{"compound": "Hg2MnBa2As2O2", "space_group": "I4/mmm", "method": "r²SCAN", "average volume per atom [Å3/atom]": 20.9}
{"compound": "KHSO4", "space_group": "P212121", "method": "r2SCAN+rVV10", "crystallographic density D_x [g/cm³]": 2.47, "atomisation energy per atom [eV/atom]": 4.23, "observed": "KHSO4 (orthorhombic, Pbca): density = 2322 kg/m³, or 2.322 g/cm³ (298 K)"}
{"compound": "Cs2Sn2O3", "space_group": "R-3m", "method": "HSE", "calculated band gap E_g [eV]": 1.58}
{"compound": "Tl4GeTe3", "space_group": "I4/mcm", "method": "r2SCAN+rVV10", "magnetic moment [μ_B/atom]": 0.00}
{"compound": "ScYB4", "space_group": "P6/mmm", "method": "the RPA on formation and cohesion (on PBEsol's orbitals)", "formation energy from exact exchange plus RPA correlation (EXX+RPA) [eV/atom]": -0.76, "RPA cohesive energy [eV/atom]": 5.70}
{"compound": "ordered CsSe0.25S0.75", "space_group": "Pmm2", "method": "r²SCAN", "magnetic moment [μ_B/atom]": 0.00}
{"compound": "Ir3Sr2Na3O12", "space_group": "P-62m", "method": "GGA-PBE", "crystallographic density D_x [g/cm³]": 6.33, "formation energy with respect to competing phases [meV per atom]": -25, "atomisation energy per atom [eV/atom]": 4.71, "DOS(E_F) [per eV per atom]": 0.38}
{"compound": "Y3K2Te4", "space_group": "P-3m1", "method": "r2SCAN+rVV10", "crystallographic density D_x [g/cm³]": 4.39, "formation energy with respect to competing phases [meV per atom]": 69, "atomisation energy per atom [eV/atom]": 4.18, "DOS(E_F) [per eV per atom]": 0.43}
{"compound": "RbHfTe3", "space_group": "P63/mmc", "method": "r²SCAN", "crystallographic density D_x [g/cm³]": 5.93, "formation energy with respect to competing phases [meV per atom]": 56, "atomisation energy per atom [eV/atom]": 3.75, "DOS(E_F) [per eV per atom]": 0.74}
{"compound": "AlGaZnTe4", "space_group": "I-4", "method": "r2SCAN+rVV10", "formation energy from the elements [eV/atom]": -0.50}
{"compound": "LiY2Si2", "space_group": "P4/mbm", "method": "GGA-PBE", "average volume per atom [Å3/atom]": 21.4}
{"compound": "Fe2RhCl6", "space_group": "Pnnm", "method": "r2SCAN+rVV10", "largest altermagnetic band splitting [eV]": 0.33, "avg. altermagnetic splitting ΔE_avg [eV]": 0.047, "stabilization energy of the best altermagnetic state over the best non-altermagnetic state [meV per magnetic atom]": 15.3}
{"compound": "Ba2CrRuO6", "space_group": "P63mc", "method": "PBE+U", "magnetic moment [μ_B/atom]": 0.00}
{"compound": "MoN2", "space_group": "Fd-3m", "method": "r²SCAN", "average volume per atom [Å3/atom]": 25.4}
{"compound": "Ni3NbMg2Sb3", "space_group": "I-4m2", "method": "GGA-PBE", "crystallographic density D_x [g/cm³]": 6.78, "atomisation energy per atom [eV/atom]": 3.98, "DOS(E_F) [per eV per atom]": 0.21}
{"compound": "NiAg3F6", "space_group": "P21/c", "method": "r2SCAN+U", "magnetic moment [μ_B/atom]": 0.00}
{"compound": "CoFe3ScLu", "space_group": "P213", "method": "r²SCAN", "crystallographic density D_x [g/cm³]": 8.26, "formation energy with respect to competing phases [meV per atom]": 4, "atomisation energy per atom [eV/atom]": 4.71, "DOS(E_F) [per eV per atom]": 0.33}
{"compound": "Cr5CsSe8", "space_group": "C2/m", "method": "r²SCAN", "calculated band gap E_g [eV]": 0.50}
{"compound": "Sb2O3", "space_group": "C2/m", "method": "r²SCAN", "formation energy from the elements [eV/atom]": -1.38, "observed": "Sb2O3 (phase not stated): formation enthalpy = -705.48 kJ/mol, or -1.4624 eV/atom (298 K)"}
{"compound": "Ruddlesden-Popper CoSr2O4", "method": "r²SCAN", "crystallographic density D_x [g/cm³]": 5.58, "atomisation energy per atom [eV/atom]": 5.11, "DOS(E_F) [per eV per atom]": 0.17}
{"compound": "Sc2BrCl2", "space_group": "C2/m", "method": "HSEsol", "formation energy from the elements [eV/atom]": -1.83}
{"compound": "NpCuPO", "space_group": "P4/nmm", "method": "GGA-PBE", "average volume per atom [Å3/atom]": 14.6, "observed": "volume = 14.57 Å³/atom (100 K, diffraction)"}
{"compound": "CsAsF6", "space_group": "R-3m", "method": "GGA-PBE", "crystallographic density D_x [g/cm³]": 3.47, "formation energy with respect to competing phases [meV per atom]": -256, "atomisation energy per atom [eV/atom]": 3.78}
{"compound": "Ni2K5O6", "space_group": "Cm", "method": "r²SCAN", "calculated band gap E_g [eV]": 0.09}
{"compound": "MoP3S2", "space_group": "R-3m", "method": "r2SCAN+rVV10", "bulk modulus [GPa]": 42}
{"compound": "MnFeO2", "space_group": "P-4m2", "method": "r2SCAN+U", "crystallographic density D_x [g/cm³]": 4.70, "formation energy with respect to competing phases [meV per atom]": 52}
{"compound": "Bi3Cs13F4", "space_group": "Im-3m", "method": "r²SCAN", "formation energy from the elements [eV/atom]": -1.38}
{"compound": "ZrIn2F6", "space_group": "C2/c", "method": "GGA-PBE", "crystallographic density D_x [g/cm³]": 3.38, "formation energy with respect to competing phases [meV per atom]": -24, "atomisation energy per atom [eV/atom]": 4.83}
{"compound": "ThCu2Ba2S5", "space_group": "C2/m", "method": "r²SCAN", "calculated band gap E_g [eV]": 1.11, "observed": "band gap = 1.86 eV (single crystal, single-crystal optical measurement)"}
{"compound": "Ga3Pd2Fe4Ti3", "space_group": "P-3m1", "method": "r²SCAN", "formation energy from the elements [eV/atom]": -0.37}
{"compound": "EuHg", "space_group": "Pm-3m", "method": "r²SCAN", "bulk modulus [GPa]": 42}
{"compound": "InSeI", "space_group": "R3m", "method": "r2SCAN+rVV10", "calculated band gap of the free-standing monolayer [eV]": 0.85}